| compound | space group | case | theory | remark | volume per atom [A^3/atom] | experiment |
|---|---|---|---|---|---|---|
| trigonal SnPtS₃Te | P3m1, No. 156 | - | rev-vdW-DF2 | - | 22.8 | - |
| C6H9N3S2 | P21 | +3% biaxial strain in the (001) plane | HSE06+D3(BJ) | - | 12.4 | - |
| orthorhombic ordered In₀.₆Ga₀.₄P₀.₂Sb₀.₈ | Imm2, No. 44 | - | PET-MAD-S 1.6 (machine-learned potential) | - | 30.5 | - |
| hexagonal La₂PdAs₂ | P6₃/mmc, No. 194 | (0001)-plane biaxial strain: +1% | PET-OMAD-S (machine-learned potential) | - | 24.6 | - |
| tetragonal TiIr | - | - | PET-OMat-S (machine-learned potential) | - | 15.1 | volume 15.21 Å³/atom (diffraction) |
| tetragonal V₂CrIr₉ | P4/mmm, No. 123 | - | GGA-PBEsol | - | 13.6 | - |
| Hf4C3N | Cmmm | - | MACE-MPA-0 (machine-learned potential) | - | 12.3 | - |
| orthorhombic CClF₃ | Cmc2₁, No. 36 | at 4 GPa | PBEsol+D3(BJ) | - | 12.3 | - |
| tetragonal ordered Ge₀.₉Sn₀.₁ | I4̄, No. 82 | (001)-plane biaxial strain: +1.6% | GGA-PBEsol | - | 24.5 | - |
| trigonal Ta₂W₃Co₄ | P3̄m1, No. 164 | - | BEEF-vdW | - | 14.5 | - |
| monoclinic Pd₃Fe₇ | C2/m, No. 12 | FM | GGA-PBEsol | - | 12.5 | - |
| orthorhombic IrIn₂ | Fddd, No. 70 | under uniaxial strain of -1.5% in the [100] direction | r2SCAN meta-GGA | - | 19.9 | - |
| tetragonal Ag₄WO₅ | I4/m, No. 87 | - | SG4 | - | 13.4 | - |
| rhombohedral Zr₂AlB | R3̄m, No. 166 | - | PBEsol+SOC | - | 17.8 | - |
| monoclinic Pb₆CdSnTe₈ | P2/m, No. 10 | - | SevenNet-0 (machine-learned potential) | - | 34.2 | - |
| hexagonal NpI₃ | P6₃/m, No. 176 | - | AM05+U | - | 37.8 | - |
| tetragonal Ir₄Ni₃Ag | P4̄m2, No. 115 | - | GGA-PBEsol | - | 13.1 | - |
| monoclinic LuZnF₅ | C2/c, No. 15 | - | GGA-PBEsol | - | 14.1 | - |
| orthorhombic C₆H₁₁AuCl₂S₃ | P2₁2₁2₁, No. 19 | - | HSE06+D3 | - | 12.6 | volume 12.50 Å³/atom (173 K, diffraction) |
| monoclinic ordered Y₃Sc₀.₅In₀.₅N₄ | P2/m, No. 10 | (100)-plane biaxial strain: -0.5% | PET-MAD-S 1.6 (machine-learned potential) | - | 13.9 | - |
| monoclinic La₃Pd₂Ge₄ | C2/m, No. 12 | under uniaxial strain of +0.5% in the [010] direction | GGA-PBEsol | - | 22.5 | - |
| tetragonal Ba₂Pt₃AuSn₄ | P4̄m2, No. 115 | - | GGA-PBEsol | - | 24.0 | - |
| tetragonal LaCoSn | P4/nmm, No. 129 | - | r2SCAN meta-GGA | doubtful | 24.9 | - |
| hexagonal Mo₃InO₉ | P6mm, No. 183 | - | PET-OMat-S (machine-learned potential) | - | 14.9 | - |
| C4H5N3O5 | P-1 | -2.4% biaxial strain in the (001) plane | rVV10 | - | 9.3 | unstrained C4H5N3O5 (P-1): volume 9.84 Å³/atom (170 K, diffraction) |
| trigonal PdNi₆Cu₃Sn₂ | P3̄m1, No. 164 | - | SevenNet-0 (machine-learned potential) | - | 12.9 | - |
| hexagonal Zn₄InAlO₇ | P6₃/mmc, No. 194 | - | MACE-MPA-0 (machine-learned potential) | - | 12.0 | - |
| orthorhombic Pt₅Au | Cmmm, No. 65 | - | GGA-PBEsol | - | 15.3 | - |
| tetragonal ordered CdS₀.₂₅Se₀.₂₅Te₀.₅ | P4̄m2, No. 115 | - | Stillinger-Weber (force field) | - | 29.9 | - |
| orthorhombic InAl₂As₃ | Imm2, No. 44 | under uniaxial strain of +1% in the [001] direction | GGA-PBEsol | - | 24.6 | - |
| rhombohedral Y₂ScNi₉ | R3̄m, No. 166 | - | MACE-MPA-0 (machine-learned potential) | - | 14.2 | - |
| 1T-PtSe2 | P-3m1 | -0.5% uniaxial strain along [11-20] | r2SCAN+D3(BJ) | - | 21.0 | unstrained PtSe2 (P-3m1): volume 20.18 Å³/atom (diffraction) |